At the r2SCAN meta-GGA level, RbRaYWO6 [F-43m] shows a mean atomic volume of 14.9 Å³ per atom.
According to r2SCAN meta-GGA, CaPd3Ti4O12 [I23] has a mean atomic volume of 10.5 Å³ per atom. When CaPd3Ti4O12 (Im-3) is measured, the volume is 10.54 Å³/atom (300 K, diffraction).
According to r2SCAN meta-GGA, Ti5Ge3 [I4/mcm] has a mean atomic volume of 15.9 Å³ per atom. In the lab, Ti5Ge3 (P63/mcm) shows a volume of 16.06 Å³/atom (diffraction).
At the HSE06 hybrid DFT level, Ti3Po2O10 [P-1] shows a mean atomic volume of 11.8 Å³ per atom.
According to r²SCAN+U, SrMn(CO3)2 [R-3c] has a mean atomic volume of 12.2 Å³ per atom.
According to r2SCAN meta-GGA, K2SbAsS4 [Pc] has a mean atomic volume of 29.4 Å³ per atom.
According to DFT (PBEsol), Ca2Sc3N4 [R-3m] has a mean atomic volume of 14.3 Å³ per atom.
At the r²SCAN+rVV10 level, InCl2F [Immm] shows a mean atomic volume of 22.1 Å³ per atom.
At the HSE06 hybrid DFT level, Ge3Si2O(PO4)6 [P-31c] shows a mean atomic volume of 12.8 Å³ per atom. As measured, Ge3Si2O(PO4)6 (P-31c) has a volume of 12.69 Å³/atom (diffraction).
At the HSE06 hybrid DFT level, bismuth orthogermanate (Bi4Ge3O12) [I-43d] shows a mean atomic volume of 15.7 Å³ per atom. As measured, it has a volume of 15.22 Å³/atom (diffraction).
At the r2SCAN meta-GGA level, CoBO3 [R-3c] shows a mean atomic volume of 7.8 Å³ per atom.
At the r²SCAN+rVV10 level, BiInSe [Pnma] shows a mean atomic volume of 30.7 Å³ per atom.
According to r²SCAN+rVV10, ordered Tl2SiTe2.5Se0.5 [P-1] has a mean atomic volume of 31.8 Å³ per atom.
At the HSE06+D3 level, ordered W0.5Mo0.5SeS [P-3m1] shows a mean atomic volume of 17.8 Å³ per atom.
According to r²SCAN+rVV10, Sr3Y2O6 [P-3m1] has a mean atomic volume of 15.4 Å³ per atom.
According to r²SCANh, rhombohedral KNbO3 [R3m] has a mean atomic volume of 12.9 Å³ per atom. In the lab, KNbO3 (P4mm) shows a volume of 12.98 Å³/atom (diffraction).